DFT results

compound	symmetry	case	method	cell volume per atom [Å^3/atom]	measured
antiperovskite tetrairon nitride	-	-	MACE-MPA-0 (machine-learned potential)	11	Fe4N (P-43m): volume = 10.89 Å³/atom (diffraction)
SiGe4C	P3m1	at 6 GPa	DFT (LDA)	17	-
ScPdCuNi3	R3m	-	DFT-PBEsol	13	-
BaLuO6I	P312	+2% biaxial strain in the (0001) plane	DFT-HSE06	17	-